Computed values

DFT-r2SCAN gives KAsF6 (potassium hexafluoroarsenate) (space group R-3) (remark: without LO-TO splitting) a highest phonon wavenumber at q = 0 (without LO–TO splitting) of 678 cm⁻¹. When it is measured, the highest zone-centre phonon is 703 cm⁻¹ (powder, infrared absorption).